Simulation summary

silicon (space group I-43m, no. 217), neutral V_{Si} (site 4 of 4), 46-atom cell by GGA-PBE → mean outward displacement of first-shell atoms from the defect site -0.182 Å, maximum atomic displacement in the host lattice 0.322 Å
tantala(110) (space group Cmmm, no. 65), 11.1 Å film by GGA-PBEsol → conduction band minimum below the vacuum level 4.11 eV; vs measured: Ta2O5 (phase not stated): electron affinity = 3.3 eV
Fe3Co2, (0001)-oriented film, about 8 Å thick ({111} on the underlying cubic axes), with Pt for the outermost Co by GGA-PBE → work function 4.83 eV
InGaAlAs3(010) (space group Imm2, no. 44), 4.2 Å film by GGA-PBEsol → conduction band minimum below the vacuum level 3.94 eV
WTiS2Te2 (space group P-6m2), Sb substituting for Te, 1 in 8 by PBE+D3(BJ) → a-axis lattice constant 3.243 Å, cell length c 13.51 Å, ⟨dNN⟩ (dopant site, 3-fold coordination) 2.868 Å, lattice volume change on a per-atom basis -0.160 %
HfZr4Se10 (space group R-3m, no. 166), neutral V_{Se} (site 3 of 5), 45-atom cell by GFN1-xTB (tight binding) → DOS near EF (about ±0.4 eV) 1.040 states/eV per atom
GaAlN2(010) (space group Pmc2_1, no. 26), 16.5 Å film by GGA-PBE → average nearest-neighbor distance 1.895 Å, distance between the top and bottom atomic planes of the slab 14.49 Å, minimum distance between any two atoms 1.825 Å
Bi2InSbTe6 (space group Cm, no. 8), two-dimensional crystal, 1 layer by PET-OMAD-S+D3(BJ) (machine-learned potential) → energy of cleavage 0.74 J m⁻²
CaC2-type barium peroxide by r2SCAN+rVV10 → heat of formation -2.15 eV/atom; vs measured: formation enthalpy = -630 kJ/mol (tetragonal, 298 K)
C11b molybdenum disilicide(110), 9.0 Å film by r²SCAN → work function 4.13 eV; vs measured: MoSi2 (I4/mmm): work function = 4.5 eV (approximate mid-value of reported values)
LiFe6Si2Ge2 (space group R3m, no. 160) by GGA-PBEsol → calculated energy gap 0.00 eV
S (space group P3121) by PBE+D3(BJ) (remark: doubtful) → volume per atom 23.9 Å^3/atom; vs measured: S (Fddd): volume = 26.15 Å³/atom (293 K, diffraction)
Lu (space group P63/mmc), (10-10) surface, 9.1 Å film by GGA-PBE → average nearest-neighbor distance 3.335 Å, distance between the top and bottom atomic planes of the slab 6.901 Å, minimum distance between any two atoms 3.305 Å
RuNiSi2, (110)-oriented film, about 8 Å thick, with V for the outermost Ru by DFT-LDA → DOS near EF (about ±0.2 eV) 0.594 states/eV per atom, spin polarization P close to the Fermi level 8.75 %, highest spin magnetic moment among all atomic sites 1.115 μ_B
HfWN2 (space group P-6m2, no. 187) by PET-OMAD-S (machine-learned potential) → C44 160.3 GPa, Poisson's ratio (Voigt–Reuss–Hill average) 0.235
W2Se3Te (space group P-3m1, no. 164), neutral Te_{W} (next to 6 Se), 36-atom cell, from the pure elements by vdW-DF-cx (remark: doubtful: it includes the strain energy of another functional's geometry) → defect formation enthalpy ΔHf 4.49 eV
RuZrTiN3 (space group P3m1, no. 156), S_{N} (next to 3 Ru and 3 Ti), 16.7% S by SCAN → DOS near EF (about ±0.4 eV) 0.335 states/eV per atom
rock-salt zinc oxide(001), 6.4 Å film by HSEsol → calculated energy gap 2.33 eV; vs measured: bulk ZnO (P63mc): band gap = 3.4 eV
La2Ni8AlGa (space group P-6m2) by PET-OMat-S (machine-learned potential) → Voigt–Reuss–Hill shear modulus 53.09 GPa, Hill Young's modulus EH 139.5 GPa, C11 182.8 GPa, C12 94.86 GPa, C13 81.63 GPa, C33 248.5 GPa
W4NbMoC6 (space group Cm, no. 8) by r²SCAN → volume per atom 10.6 Å^3/atom
Co2PtNi2 (space group R3m), (11-20) surface, 3.9 Å film by GGA-PBE → calculated energy gap 0.00 eV
LiNiOS(11-20) (space group P3m1, no. 156), 7.5 Å film by r2SCAN+rVV10 → DOS near EF (about ±0.2 eV) 0.457 states/eV per atom
Y2LuScO6 (space group R3) by r²SCAN (remark: doubtful) → orientationally averaged effective hole mass (harmonic average) 1.405 m_0
BaTiS3 (space group Pm), neutral Ba interstitial, 30-atom cell, from the pure elements by SevenNet-l3i5+D3(BJ) (machine-learned potential) (remark: doubtful) → defect formation enthalpy ΔHf -0.74 eV